Computed values

[HSE06@PBE] monoclinic ordered Ge0.5Si0.5O2 (space group P2_1, no. 4), (001) facet, 14.3 Å thin film: electron affinity = 5.02 eV
[CHGNet 0.3.0 (machine-learned potential)] dhcp Al, (0001) facet, 6.9 Å thin film: specific surface energy = 0.38 J m-2; vs expt.: Al (phase not stated): mean surface energy = 1.08 J/m² (at melting point)
[PBE+D3(BJ)] hexagonal WS2 (space group P6_3/mmc, no. 194), Ga(W) defect, 12.5% Ga-doped (remark: doubtful): total spin magnetic moment of the cell = 0.094 Bohr magnetons, maximum spin magnetic moment on a single atom = 0.017 Bohr magnetons
[GGA-PBE] CrVO4-type VInO4, Sn(In) defect, 25% Sn-doped: a-axis lattice constant = 5.840 angstrom, b lattice parameter = 8.674 angstrom, unit cell dimension c = 6.766 angstrom, doped-site bond distance d_avg, averaged over the 6 nearest neighbours = 2.189 angstrom, lattice volume change on a per-atom basis = 0.657 %
[MACE-MPA-0 (machine-learned potential)] CdHg3Se2Te2 (space group Cmm2), Sb substituting for Te, 1 in 8: ΔE_sub = 0.86 eV
[GGA-PBE] 2H-SiC (space group P63mc), neutral C vacancy, 36-atom cell: calculated largest eigenvalue gap in the neighborhood of the Fermi level = 1.135 eV, calculated E_LUMO − E_HOMO = 0.000 eV; vs expt.: undoped SiC (2H, P63mc): band gap = 3.2 eV
[PET-MAD-S 1.6+D3(BJ) (machine-learned potential)] orthorhombic Ga2AlAs3 (space group Cmc2_1, no. 36): θ_D from the mean sound velocity = 338.9 K
[HSE06@PBE] tetragonal ordered Na2S0.5Se0.5 (space group P4/mmm, no. 123), (101) facet, 3.8 Å thin film: electron affinity = 1.59 eV
[GGA-PBE] rhombohedral Zr6CN3 (space group R3, no. 146), V(N)^{×} defect (site 2 of 3), supercell of 30 atoms: average nearest-neighbor outward relaxation at the defect site = 0.067 angstrom, maximum host-atom displacement Δr_max = 0.078 angstrom
[PBE0@PBE] trirutile-type Ta2MgO6, (001) facet, 9.2 Å thin film: electron affinity = 3.93 eV
[LDA] tetragonal AlPO4 (space group I-4, no. 82), V(P)^{×} defect, 48-atom supercell at -1% (001) epitaxial strain: total spin magnetic moment of the cell = 5 Bohr magnetons, maximum spin magnetic moment on a single atom = 1.206 Bohr magnetons
[rev-vdW-DF2] monoclinic ordered GaSe0.5S0.5 (space group C2/m, no. 12), ultrathin sheet, 1-layer-thick film: IP = 6.16 eV
[GGA-PBEsol] trigonal Al3SbAs2 (space group P3m1, no. 156), (11-20) facet, 8.3 Å thin film: electron affinity = 4.25 eV
[LDA] hexagonal TiClF (space group P6_3/mmc, no. 194), (11-20) facet, 8.1 Å thin film: IP = 4.33 eV
[GGA-PBE] tetragonal ordered Hf0.5Ti0.5N (space group P4/mmm, no. 123), V(Ti)^{×} defect, supercell of 32 atoms: average nearest-neighbor outward relaxation at the defect site = 0.095 angstrom, maximum host-atom displacement Δr_max = 0.100 angstrom
[GGA-PBE] tetragonal ordered Zr0.5Ti0.5N (space group P4/mmm, no. 123): atomic volume = 11.0 Å^3/atom
[SevenNet-0 (machine-learned potential)] monoclinic ordered In0.5Ga1.5O3 (space group Pc, no. 7): formation energy per atom = -1.73 eV/atom
[PBEsol+D3(BJ)] BiTeI (space group P3m1), sheet, 2 layers (remark: doubtful): electron affinity = 4.58 eV
[GGA-PBE] rhombohedral ordered Ga1.5Al0.5O3 (space group R3, no. 146): atomic volume = 9.8 Å^3/atom
[HSE06@PBE] wurtzite GaN (space group P63mc), (10-10) surface, 5.6 Å film: calculated minimum direct band gap = 3.076 eV; vs expt.: bulk GaN (wurtzite, P63mc): band gap = 3.42 eV
[SevenNet-0 (machine-learned potential)] tetragonal AlGaCu2S4 (space group I-4, no. 82), V(Cu)^{×} defect (site 1 of 2), (001) biaxial strain ε = +2.25%, 32-atom cell, relative to the pure elements: defect formation enthalpy ΔH_f = 0.28 eV
[LDA] CuAg, (001) slab, about 9 Å thick, with nickel in place of the outermost silver: magnetization M = 0.00 Bohr magnetons per atom
[GGA-PBEsol] orthorhombic HfSiO4 (space group Cmmm, no. 65), V(Si)^{×} defect, supercell of 24 atoms: average nearest-neighbor outward relaxation at the defect site = 0.322 angstrom, maximum host-atom displacement Δr_max = 0.650 angstrom
[PBEsol+D3(BJ)] ordered InSe0.75S0.25, ultrathin sheet (remark: doubtful): electron affinity = 4.30 eV
[GGA-PBEsol] fluorite-type Al2Cu (space group Fm-3m): atomic volume = 15.7 Å^3/atom; vs expt.: Al2Cu (I4/mcm): volume = 14.96 Å³/atom (diffraction)
[GGA-PBE] vacancy-ordered double perovskite OsK2Br6, V(Os)^{×} defect, relative to the pure elements, supercell of 36 atoms (remark: doubtful: it includes the strain energy of another functional's geometry): defect formation enthalpy ΔH_f = 2.86 eV
[r²SCAN] TiNbO4 (space group Cmmm), (010) surface, 3.4 Å film: vacuum work function = 5.32 eV
[GGA-PBEsol] wurtzite ZnO (space group P63mc), (10-10) surface, 11.2 Å film: IP = 5.85 eV; vs expt.: ionisation energy = 7.82 eV ((10-10) face)
[optB88-vdW] SnSb2S2Te2 (space group R3m), sheet, 1 layer (remark: doubtful): IP = 3.89 eV
[GGA-PBEsol] Fe4TeSeO12 (space group Cmmm): ρ = 6.032 g cm⁻³, avg. NN distance r_NN = 1.875 angstrom, a-axis lattice constant = 6.212 angstrom, b lattice parameter = 6.218 angstrom, unit cell dimension c = 8.866 angstrom, Te–neighbour distance averaged over the 6 closest atoms = 1.984 angstrom
[PET-OMat-S (machine-learned potential)] D022 VAl3 (space group I4/mmm): formation energy per atom = -0.28 eV/atom; vs expt.: formation enthalpy = -111 kJ/mol (at 298 K, by calorimetry)
[SevenNet-0 (machine-learned potential)] orthorhombic AlGaInSb3 (space group Imm2, no. 44), In(Ga)^{×} defect, relative to the pure elements, supercell of 30 atoms: defect formation enthalpy ΔH_f = 0.08 eV